CeOs2Si2 (I4/mmm): theory against experiment

Lattice constant a
- expt.: 4.162 Å (structure refinement)
- calculated, r2SCAN meta-GGA: 4.196 Å

Lattice constant c
- expt.: 9.848 Å (structure refinement)
- calculated, r2SCAN meta-GGA: 9.69 Å